Calculated properties

With HSE06 hybrid DFT, we obtain for vanadium molybdenum phosphide (VMoP₂) (space group P3m1, #156) a calculated band-gap energy of 0.00 eV. With HSE03, we obtain for Pt2ZnGe2 (space group P-3m1) (at 2 GPa) a calculated band-gap energy of 0.00 eV. Calculations on Na₂FeGeS₄ (space group C2, #5) (spins 120° spiral) with DFT (PBEsol) (remark: doubtful: the gap is so narrow that the bands may be crossed or inverted) yield a calculated band-gap energy of 0.05 eV. Calculations on C₃₀H₃₂N₂O₂ (space group P1̄, #2) (at 3 GPa) with r²SCAN+D4 yield a calculated band-gap energy of 0.73 eV. With DFT (PBEsol), we obtain for the Sr-Ca-Ag-Mg compound SrCaAgMg (space group Pm, #6) a calculated band-gap energy of 0.00 eV. With HSE06 hybrid DFT, we obtain for Ga₄BAs₂Sb₃ (space group Imm2, #44) a calculated band-gap energy of 0.92 eV. With DD-PBE0, we obtain for hexagonal WO₃ (space group P6/mmm, #191) (+1.12% shear strain between [1-100] and [0001]) a calculated band-gap energy of 1.50 eV. When WO3 (P6/mmm) is measured, the band gap is 2.81 eV (nanostructure, UV-vis diffuse reflectance). With HSE12s, we obtain for Ba2CoPO6 (space group Fm-3m) (spins alternating (001) planes) a calculated band-gap energy of 2.65 eV. Calculations on 21H-SiC (+3% biaxial strain in the (0001) plane) with r2SCAN meta-GGA yield a calculated band-gap energy of 1.81 eV. In experiments on unstrained SiC (hexagonal, P63mc), the band gap is 3.0 eV (293 K). With DFT-LDA, we obtain for magnesium cadmium mercury telluride (Mg₂Cd₂HgTe₅) (space group Cm, #8) (+2% biaxial strain in the (001) plane) a calculated band-gap energy of 0.78 eV. With SOGGA, we obtain for the Mn-Ga-Sn compound Mn₆GaSn (space group P4/mmm, #123) (remark: not the ground state; doubtful) a calculated band-gap energy of 0.00 eV. Calculations on Sc3Sn (space group Pm-3m) (on the lattice of Ti3Sn) with HSE06 hybrid DFT yield a calculated band-gap energy of 0.00 eV. Calculations on cesium potassium iridium oxide (Cs₂KIrO₆) (space group Fm3̄m, #225) with HSE06 hybrid DFT yield a calculated band-gap energy of 1.48 eV. Calculations on CdZn3S2Se2 (space group Cmm2) (on the lattice of PbZn3S2Se2) with SOGGA11-X yield a calculated band-gap energy of 3.50 eV. Calculations on cesium sodium iron bromide (Cs₂NaFeBr₆) (space group Fm3̄m, #225) with DFT (PBEsol) (remark: not the ground state; doubtful) yield a calculated band-gap energy of 0.37 eV. Calculations on NiTa2H12 (space group P-1) with DFT (PBEsol) yield a calculated band-gap energy of 0.00 eV. With SOGGA, we obtain for HgIn₄Sb₄Se (space group R3m, #160) a calculated band-gap energy of 0.00 eV. Calculations on PtNiCu2Al6 (space group P3m1) (+1% biaxial strain in the (0001) plane) with HSE06 hybrid DFT yield a calculated band-gap energy of 0.00 eV. Calculations on In (space group Pa3̄, #205) with HSE06 hybrid DFT yield a calculated band-gap energy of 0.00 eV. Experimentally, In (I4/mmm) has a band gap of 0 eV (a metal, no gap). With r2SCAN meta-GGA, we obtain for S (space group C2/m, #12) a calculated band-gap energy of 0.00 eV. Measurements on S (Fddd) find a band gap of 2.6 eV (300 K). Calculations on Sc2Cu2Al2InSn (space group Cmmm) with mBEEF yield a calculated band-gap energy of 0.00 eV. With HSE12s, we obtain for In₂AlPAs₂ (space group P3m1, #156) (at 6 GPa) a calculated band-gap energy of 1.60 eV. With mBJ, we obtain for cesium silver cadmium selenide (CsAgCdSe₂) (space group I4̄m2, #119) a calculated band-gap energy of 1.79 eV. With HSE06 hybrid DFT, we obtain for LiNbO3-type ZnSnO₃ (space group R3c, #161) (+0.75% biaxial strain in the (11-20) plane) a calculated band-gap energy of 3.05 eV. When unstrained ZnSnO3 (R3c) is measured, the band gap is 3.4 eV. Calculations on Sr2FeNbO6 (space group C2/m) with SOGGA (remark: not the ground state) yield a calculated band-gap energy of 0.00 eV. As measured, Sr2FeNbO6 (cubic double perovskite, Fm-3m) has a band gap of 2.06 eV. Calculations on Ba5SrLa2Sn8 (space group I4/mmm) with HSE12 yield a calculated band-gap energy of 0.00 eV. With r2SCAN meta-GGA, we obtain for lanthanum silver gold oxide (La₂AgAuO₄) (space group P1̄, #2) (+2% uniaxial strain along [010], other dimensions held) a calculated band-gap energy of 2.13 eV. With r2SCAN meta-GGA, we obtain for anatase TiO₂ (space group I4₁/amd, #141) (+1.12% shear strain between [001] and [100]) a calculated band-gap energy of 2.53 eV. As measured, unstrained TiO2 (I41/amd) has an optical gap of 3.2 eV (the edge, not the first allowed direct transition, at room temperature, by optical absorption). With DFT-LDA, we obtain for Rb₄TeSSe₄ (space group Cm, #8) (+2.4% biaxial strain in the (100) plane) a calculated band-gap energy of 0.71 eV. Calculations on hafnium platinum selenide (Hf₃PtSe₈) (space group P3̄m1, #164) (-4.5% biaxial strain in the (0001) plane, other dimensions held) with HSE06+D3(BJ) yield a calculated band-gap energy of 0.34 eV. Calculations on Mo₂As₂P (space group Amm2, #38) with MVS yield a calculated band-gap energy of 0.00 eV. With optB88-vdW, we obtain for lithium cadmium indium selenide (LiCdInSe₃) (space group Cm, #8) (+3% biaxial strain in the (010) plane) a calculated band-gap energy of 0.86 eV.